Simulation summary

Q: What does r2SCAN+rVV10 give for Tl2AgVS4 (C2/c)?
A: The bulk modulus is 25 GPa.

Task: estimate the PBE result for NiBeB2 (Amm2).
Answer: bulk modulus 194 GPa

Task: estimate the r2SCANh result for Lu2BiZrO4 (P4/mmm).
Answer: energy of formation -3.18 eV/atom

Q: What does rev-vdW-DF2 give for LiAuCl2 (P42/mcm)?
A: The volume is 25.8 Å³/atom.

Q: What does r2SCAN give for PaAl3 (P63/mmc)?
A: The shear modulus is 54 GPa and the Young's modulus is 137 GPa.

Task: estimate the r2SCAN result for La2Ir9Be4Pb2 (P6/mmm).
Answer: net moment 0.00 μB/atom

Task: estimate the HSE06 result for Ba2LaRuO6 (R-3).
Answer: energy of formation -2.46 eV/atom

Q: What does r2SCAN give for Mg2CoRh5B2 (P4/mbm)?
A: The volume is 12.6 Å³/atom.

Task: estimate the r2SCAN result for MnFeGe (P4/nmm).
Answer: energy of formation -0.13 eV/atom

Q: What does r2SCAN give for Y3Mg3Al2Si (P-62m)?
A: The energy of formation is -0.40 eV/atom.

Q: What does r2SCAN+U give for MnF4 (P-421m)?
A: The largest atomic moment is 2.35 μB, the magnetisation is 0.00 T and the lead of parallel spins over the best other order is -4 meV per magnetic atom.

Q: What does r2SCAN give for Li8Pd9Pb3 (R-3m)?
A: The volume is 15.9 Å³/atom.

Q: What does r2SCAN+U give for Li5Fe3O8 (P1)?
A: The largest atomic moment is 3.87 μB, the magnetisation is 0.25 T and the lead of parallel spins over the best other order is -63 meV per magnetic atom.

Task: estimate the r2SCAN+rVV10 result for Pb2SbTe2 (R-3m) (non-spin-polarized).
Answer: density 7.94 g/cm³ and cohesive energy 3.14 eV/atom

When KReO4 (tetragonal, I41/a) is measured, the formation enthalpy is -1098 kJ/mol.
Task: estimate the r2SCAN result for KReO4 (I-42m).
Answer: energy of formation -2.01 eV/atom

As measured, LiCoO2 (R-3m) has a volume of 8.06 Å³/atom (diffraction).
Task: estimate the r2SCAN result for LiCoO2 (P21/m) (non-spin-polarized).
Answer: volume 8.0 Å³/atom

Measurements on PbO (P4/nmm) find a band gap of 1.8 eV (tetragonal alpha-PbO (litharge), single crystal, reflectivity).
Task: estimate the HSE06+D3 result for α-PbO (P4/nmm).
Answer: calculated band gap 1.76 eV

Task: estimate the r2SCAN result for Cs2CrS3 (C2/m).
Answer: volume 33.9 Å³/atom

Measurements on FeP4 (monoclinic, P21/c) find a band gap of 0.32 eV (300 K, thermal gap, twice the resistivity activation energy, resistivity vs temperature).
Task: estimate the PBE result for high-pressure orthorhombic FeP4.
Answer: calculated band gap 0.81 eV

Task: estimate the r2SCAN result for Mg2BeN2 (P21/c).
Answer: density 2.67 g/cm³ and cohesive energy 4.26 eV/atom

Q: What does r2SCAN+rVV10 give for SrAgSeF (P4/nmm)?
A: The energy of formation is -2.29 eV/atom.

Task: estimate the r2SCAN+rVV10 result for Li2CaI4 (I-4).
Answer: calculated band gap 4.53 eV

Task: estimate the PBE result for CaVF5 (C2/c).
Answer: net moment 0.00 μB/atom

Task: estimate the r2SCAN result for LaCoOs3B4 (P2).
Answer: energy of formation -0.44 eV/atom